Computed values

Cs2TlInBr4 in P2/m, #10 was studied in HISS+SOC, where its computed E_g (direct) equals 3.658 eV.
Within PBE0, indium vanadate-III is found to have a computed E_g (direct) of 5.426 eV.
Within N12-SX, MgCd4ZnS6 in P3m1 is found to have a computed E_g (direct) of 2.640 eV.
ordered In0.5Ga0.5P0.5Sb0.5 in Pmm2, #25 was studied in r2SCAN, where its computed E_g (direct) equals 0.248 eV.
Within HSE06, HgTa2O6 in Imm2 is found to have a computed E_g (direct) of 3.287 eV and a m_h* (harmonic average over directions) of 2.140 m₀.
Within HSE06+D3(BJ), Na2PtI6 in R-3, #148 (+3% uniaxial strain along [11-20]) is found to have a computed E_g (direct) of 1.959 eV, a strain energy of 1.991 meV/atom and an axial stress under uniaxial loading (tensile positive) of 0.649 GPa.
tin sesquioxide in P21/c, #14 (on the lattice of Pb2O3) was studied in HSE06, where its computed E_g (direct) equals 2.306 eV.
Pb6SeTe5 in C2/m, #12 was studied in HSE06, where its computed E_g (direct) equals 1.100 eV.
Within HSE06, K2LiP in R3m, #160 is found to have a computed E_g (direct) of 0.520 eV.
Within HSEsol, Sc2InN3 in P2/m, #10 is found to have a computed E_g (direct) of 1.817 eV.
InGa2BP4 in R3m, #160 (on the lattice of InGa2BAs4) was studied in optB88-vdW (remark: doubtful: the gap is so narrow that the bands may be crossed or inverted), where its computed E_g (direct) equals 0.050 eV.
Within LDA, copper aluminum ditelluride in Pm, #6 (at 0.5 GPa) is found to have a computed E_g (direct) of 0.690 eV. In experiments on CuAlTe2 (I-42d) at ambient pressure, the band gap is 2.06 eV.
InAlAsSb in Pmm2 (-3.6% biaxial strain in the (100) plane) was studied in GLLB-SC, where its computed E_g (direct) equals 0.988 eV.
SrPbO3 in C2/m was studied in PBEsol, where its computed E_g (direct) equals 1.258 eV. In the lab, SrPbO3 (Pnma) shows a band gap of 1.76 eV (optical).
ZnLa2SiO6 in R-3, #148 was studied in SCAN0, where its computed E_g (direct) equals 7.043 eV.
ordered Ga0.5Al0.5Sb in R3m, #160 was studied in CAM-B3LYP, where its computed E_g (direct) equals 3.209 eV.